First-principles data

1. Ti6InAlC2 [#123]: PBE electronic density of states near the Fermi level (within about 0.2 eV) 0.648 states/eV per atom
2. TiRu2Cu [#123]: PBE electronic density of states near the Fermi level (within about 0.2 eV) 1.129 states/eV per atom, ⟨vF⟩ 3.348 10⁵ m/s
3. Ti2Ag [#139], in the unit cell of Zr2Ag: PBE (remark: doubtful: the average over energy may be far from the value at the Fermi level itself, and can even change the other way) electronic density of states near the Fermi level (within about 0.2 eV) 0.699 states/eV per atom
4. CuZr2 [#12], (010) biaxial strain, ε = -2.4%: PBE electronic density of states near the Fermi level (within about 0.2 eV) 0.989 states/eV per atom
5. GaBNP [P3m1]: LDA electronic density of states near the Fermi level (within about 0.2 eV) 0.165 states/eV per atom, ⟨vF⟩ 11.65 10⁵ m/s
6. WMoN2 [P-3m1], +2% biaxial strain in the (10-10) plane: LAK electronic density of states near the Fermi level (within about 0.2 eV) 0.448 states/eV per atom, ⟨vF⟩ 7.276 10⁵ m/s
7. Sn2C [#141]: PBE+D3(BJ) electronic density of states near the Fermi level (within about 0.2 eV) 0.341 states/eV per atom
8. LaYP2 [#123]: r²SCAN electronic density of states near the Fermi level (within about 0.2 eV) 0.052 states/eV per atom
9. Pd3Bi2AlI2 [#119]: PBE+D3(BJ) electronic density of states near the Fermi level (within about 0.2 eV) 0.385 states/eV per atom
10. Mn3SnC [#221], (001) biaxial strain, ε = +2%: LDA electronic density of states near the Fermi level (within about 0.2 eV) 0.895 states/eV per atom, electron spin polarization in an energy window around EF -31.54 %, maximum spin magnetic moment on a single atom 1.085 μ_B; vs measured: unstrained Mn3SnC (cubic antiperovskite, Pm-3m): ordered moment 2.5 μB (for Mn, 6 K, neutron powder diffraction)
11. VW [#65]: r²SCAN electronic density of states near the Fermi level (within about 0.2 eV) 0.905 states/eV per atom, ⟨vF⟩ 4.887 10⁵ m/s
12. B1-MoN [Fm-3m]: r²SCAN electronic density of states near the Fermi level (within about 0.2 eV) 0.832 states/eV per atom